First-principles data

## BaCaHfSnO6 (I-4)
PBE results
effective mass of electrons: 0.40 mₑ

## MnP-type VAs (001), 9.4 Å thick film
PBE results
electronic DOS in a window of about ±0.2 eV centered on the Fermi energy: 0.956 states/eV per atom

## BPSO3 (P1)
PBEsol results
ΔE_f: -1.81 eV per atom

## ordered In0.75Ga0.25P (Cm), neutral vacancy on the In sublattice (site 1 of 3), periodic cell with 32 atoms
HSE06 results
remark: doubtful: the run may have ended in a false, metastable or unconverged electronic or spin state
calculated max. energy gap near E_F: 1.038 eV
net magnetic moment of the simulation cell (spin only): 0.029 μ_B
highest spin moment of any atom: 0.017 μ_B
experiment: In0.75Ga0.25P (P63mc): band gap = 1.6 eV (nanostructure, 10 K, photoluminescence assigned to band-to-band emission)

## alpha-quartz-type AlPO4
PBEsol results
ΔE_f: -2.70 eV per atom
experiment: formation enthalpy = -1734 kJ/mol (298.15 K, HF solution calorimetry of Juza et al.)

## delafossite CuInO2 (R-3m)
PBE+U results
V/N: 14.5 Å³/atom
experiment: volume = 13.60 Å³/atom (diffraction)

## Hf2ZrSSe5 (Cm)
r2SCAN+D3(BJ) results
V/N: 24.8 Å³/atom

## WSSe, Bi atom occupying a S lattice site in a sheet, site fraction 1/12
PBE results
remark: doubtful
WF: 5.20 eV

## Si4GeC3 (P-43m)
PBE results
G_VRH: 107.7 GPa
Hill Young's modulus E_H: 261.5 GPa
alloy formation enthalpy from the F-43m parent compounds SiGe and SiC: 403.3 meV/atom
ν_VRH: 0.214
empirical-model Hv: 16.26 GPa
longitudinal acoustic velocity (polycrystalline average): 9.111 km/s

## rock-salt LuN (001), 11.9 Å thick film
r2SCAN+rVV10 results
IP: 3.56 eV

## Sn3Se2S4, nanosheet
PBE results
electron affinity: 5.24 eV

## argutite (GeO2), Sb atom occupying a Ge lattice site, doped at 1 in 8, biaxially strained by -2% in the (001) plane
SevenNet-l3i5 (machine-learned potential) results
substitutional energy: 1.87 eV